DFT results

compound & space group & case & method & computed band gap [eV] & lab value \\
\hline
zircon-type LuVO4 & I41/amd & on the r2SCAN structure & mTASK & 4.09 & optical gap = 3.76 eV (at an unstated temperature, by optical absorption, on a single crystal) \\